Calculated properties

Ti2TaW5 (C2/m), +4.5% biaxial strain in the (001) plane
functional: HSE06
volume: 16.8 Å³ per atom

Ge2CdS2Te (P3m1, No. 156)
functional: HSEsol+SOC
volume: 22.0 Å³ per atom

FeSi2 (Fm-3m), +1.2% biaxial strain in the (001) plane
functional: WC
volume: 12.9 Å³ per atom
measured: unstrained FeSi2 (P4/mmm): volume 12.88 Å³/atom (diffraction)

WTa2V3C3 (P3m1)
functional: HSE06
volume: 11.9 Å³ per atom

Hf2C (hafnium carbide) (R-3m, No. 166)
functional: PET-OMAD-S (machine-learned potential)
volume: 16.2 Å³ per atom

MgSe (P42/mnm)
functional: r2SCAN+D3(BJ)
remark: doubtful: the cell's symmetry or starting geometry may have kept it from a lower structure
volume: 26.9 Å³ per atom

intermetallic Cu3In2 (C2/m, No. 12)
functional: PBEsol
volume: 15.7 Å³ per atom

K2AgOBr (P4/mmm)
functional: PBEsol
volume: 24.1 Å³ per atom

intermetallic ZrRuAg2 (I4/mmm, No. 139)
functional: LDA
volume: 16.1 Å³ per atom

GdSnC (P4/nmm)
functional: r2SCAN
volume: 21.8 Å³ per atom

ordered In0.75Al0.25Sb (R3m, No. 160)
functional: HISS
volume: 33.0 Å³ per atom

ordered ZnGaSnSb2.5P0.5 (C2, No. 5)
functional: HSEsol+SOC
volume: 28.3 Å³ per atom

ordered In0.75Ga0.25P0.75As0.25 (Pm, No. 6), external pressure of 2 GPa
functional: LDA
volume: 23.5 Å³ per atom

AlB2-type yttrium diboride (P6/mmm, No. 191)
functional: r2SCAN+D3(BJ)-ATM
volume: 12.0 Å³ per atom
measured: volume 12.12 Å³/atom (diffraction)

ordered La3As1.5P0.5 (Cm, No. 8), uniaxial strain ε = +1.5% along [100]
functional: rev-vdW-DF2
volume: 33.3 Å³ per atom

ordered Mg0.5Zn0.5S0.25Te0.75 (Pmm2, No. 25), uniaxial strain ε = +2% along [100]
functional: LDA
volume: 27.6 Å³ per atom

AlB3N3P (R3m, No. 160)
functional: GFN1-xTB (tight binding)
volume: 8.8 Å³ per atom

TaNi2As2 (tantalum nickel arsenide) (P-3m1, No. 164)
functional: vdW-DF3-opt2
volume: 15.2 Å³ per atom

Rb2AsOF5 (I4mm)
functional: HSE06
volume: 18.2 Å³ per atom

ordered SiTe1.5S0.5 (C2, No. 5)
functional: LDA
volume: 28.5 Å³ per atom

Hg3Zn4Te7 (mercury zinc telluride) (I-4m2, No. 119)
functional: PET-OMAD-S (machine-learned potential)
volume: 30.7 Å³ per atom

Rb2AgRhF6 (rubidium silver rhodium fluoride) (Fm-3m, No. 225)
functional: PBEsol
volume: 16.1 Å³ per atom

Pd3In2Ge (palladium indium germanide) (P6/mmm, No. 191)
functional: HSE06
volume: 19.6 Å³ per atom

Hf2ZnN (P63/mmc)
functional: AM05
volume: 15.2 Å³ per atom

ordered K2Sn0.5Ge0.5SeTe (Pm, No. 6)
functional: r2SCAN+rVV10+SOC
volume: 36.7 Å³ per atom

RbLaF4 (rubidium lanthanum fluoride) (P4/mmm, No. 123)
functional: TM
volume: 18.1 Å³ per atom
measured: RbLaF4 (Pnma): volume 16.84 Å³/atom (295 K, diffraction)

intermetallic CrSn2 (I4/mmm, No. 139)
functional: vdW-DF3-opt1
volume: 18.5 Å³ per atom
measured: CrSn2 (Fddd): volume 19.60 Å³/atom (diffraction)

SnSi5 (tin silicide) (P3m1, No. 156), (0001)-plane biaxial strain: +1.5%
functional: GFN1-xTB (tight binding)
volume: 23.9 Å³ per atom

ordered W0.5Mo0.5S2 (Cm, No. 8)
functional: r2SCAN+D3(BJ)
volume: 17.9 Å³ per atom

CaCd2ZnSe4 (calcium cadmium zinc selenide) (R3m, No. 160), external pressure of 1 GPa
functional: r2SCAN
volume: 28.1 Å³ per atom

Sn3HfO8 (tin hafnium oxide) (Cmmm, No. 65)
functional: r2SCAN+D3(BJ)
volume: 12.2 Å³ per atom

intermetallic LaSn (Cmcm, No. 63)
functional: SG4
volume: 30.9 Å³ per atom